First-principles data

| formula | space group | system | functional | volume [Å³/atom] | measured |
|---|---|---|---|---|---|
| ordered PbSn₃Se₃.₅S₀.₅ | Cm, no. 8 | - | rev-vdW-DF2 | 27 | - |
| La₄In₂O | I4/mmm, no. 139 | - | mBEEF | 30 | - |
| ordered Sn₀.₅Ge₀.₅AlP₂ | Fmm2, no. 42 | - | PBEsol | 21 | - |
| C₆H₂₂Br₄N₂Sn | P1̄, no. 2 | pressure: 2 GPa | PET-MAD-S 1.6+D3(BJ) (machine-learned potential) | 10 | - |
| PdNb₂Se₆ | C2/m, no. 12 | - | r²SCAN+D3(BJ) | 22 | - |
| NiPd₅In₄ | C2/m, no. 12 | - | r2SCAN | 19 | - |
| PrMo₂Si₂C | P4/mmm, no. 123 | biaxial ε_∥ = -2.25%, (001) plane | PBEsol | 15 | unstrained PrMo2Si2C (P4/mmm): volume 16.01 Å³/atom (295 K, diffraction) |
| C₁₄H₁₆P₂S₆ | P1̄, no. 2 | pressure: 4 GPa | r²SCAN+rVV10+SOC | 10 | - |